{"compound": "CoAuCu", "space_group": "P3m1", "method": "GGA-PBE", "average volume per atom [Å³ per atom]": 14.0}
{"compound": "cadmium copper oxide CdCu3O4", "space_group": "P3m1", "method": "PW91", "remark": "doubtful", "average volume per atom [Å³ per atom]": 12.8}
{"compound": "SrHfO3", "space_group": "P4/mbm", "method": "SevenNet-0 (machine-learned potential)", "average volume per atom [Å³ per atom]": 14.0}
{"compound": "nickel molybdenum phosphide NiMoP", "space_group": "P-62m", "method": "GGA-PBEsol", "average volume per atom [Å³ per atom]": 12.8, "experimental value": "volume = 12.24 Å³/atom (diffraction)"}
{"compound": "α-lanthanum metaborate", "system": "+2.4% equibiaxial strain in (001)", "method": "PET-OMAD-S (machine-learned potential)", "average volume per atom [Å³ per atom]": 11.0, "experimental value": "unstrained LaB3O6 (C2/c): volume = 10.53 Å³/atom (diffraction)"}
{"compound": "MnS (manganese sulfide)", "space_group": "P6_3/mmc", "method": "PET-OMat-S (machine-learned potential)", "remark": "not the ground state", "average volume per atom [Å³ per atom]": 15.1, "experimental value": "MnS (F-43m): volume = 21.95 Å³/atom (diffraction)"}
{"compound": "NbSi4C5", "space_group": "I-4m2", "system": "under uniaxial strain of -0.5% in the [001] direction", "method": "SevenNet-0 (machine-learned potential)", "average volume per atom [Å³ per atom]": 11.2}
{"compound": "SiO2 (silica)", "space_group": "Ima2", "system": "-3.6% equibiaxial strain in (001)", "method": "GGA-PBEsol", "average volume per atom [Å³ per atom]": 16.9, "experimental value": "unstrained SiO2 (P3221): volume = 12.55 Å³/atom (diffraction)"}
{"compound": "intermetallic LiCaMg2", "space_group": "P4/mmm", "method": "MACE-MPA-0 (machine-learned potential)", "average volume per atom [Å³ per atom]": 25.7}
{"compound": "HgZnSe2", "space_group": "P63mc", "method": "GGA-PBEsol", "average volume per atom [Å³ per atom]": 25.6}
{"compound": "β-titanium", "method": "revPBE", "average volume per atom [Å³ per atom]": 17.6, "experimental value": "volume = 17.68 Å³/atom (298 K, diffraction)"}
{"compound": "rock-salt lanthanum arsenide", "method": "SevenNet-0 (machine-learned potential)", "average volume per atom [Å³ per atom]": 29.5, "experimental value": "volume = 28.72 Å³/atom (diffraction)"}
{"compound": "KLiTaNbO6", "space_group": "R3", "method": "GGA-PBEsol", "average volume per atom [Å³ per atom]": 12.2}
{"compound": "Rb4NCl", "space_group": "C2/m", "method": "LDA", "remark": "doubtful: it relaxed to a cell whose proportions differ from the given one's by over 8%", "average volume per atom [Å³ per atom]": 39.7}
{"compound": "Al5AsSb4", "space_group": "R3m", "method": "PET-OMAD-S (machine-learned potential)", "average volume per atom [Å³ per atom]": 27.8}
{"compound": "SnC2O6", "space_group": "C222", "method": "GGA-PBE", "average volume per atom [Å³ per atom]": 10.7}
{"compound": "SnSi5C2", "space_group": "Cm", "system": "-1.5% biaxial strain in the (001) plane", "method": "r²SCAN", "average volume per atom [Å³ per atom]": 16.0}
{"compound": "intermetallic Ti2W2CoCu3", "space_group": "I4mm", "method": "GGA-PBE", "average volume per atom [Å³ per atom]": 14.0}
{"compound": "lithium tantalum niobium oxide Li2TaNbO6", "space_group": "R3", "system": "at a pressure of 4.5 GPa", "method": "GGA-PBEsol", "average volume per atom [Å³ per atom]": 10.2}
{"compound": "strontium hafnium lanthanum oxide Sr2HfLaO6", "space_group": "Fm-3m", "method": "LDA", "average volume per atom [Å³ per atom]": 15.6}
{"compound": "ilmenite sodium antimonate", "method": "LDA", "average volume per atom [Å³ per atom]": 12.8, "experimental value": "volume = 12.92 Å³/atom (diffraction)"}
{"compound": "barium zirconium titanium oxide Ba2ZrTiO6", "space_group": "P4/mmm", "system": "under uniaxial strain of -1% in the [001] direction", "method": "PET-MAD-S 1.6+D3(BJ) (machine-learned potential)", "average volume per atom [Å³ per atom]": 13.6}
{"compound": "hafnium cobalt germanide Hf4Co7Ge6", "space_group": "Im-3m", "system": "+2.4% equibiaxial strain in (110)", "method": "GGA-PBEsol", "average volume per atom [Å³ per atom]": 14.1}
{"compound": "Ga4P3As", "space_group": "Amm2", "method": "r²SCAN", "average volume per atom [Å³ per atom]": 20.8}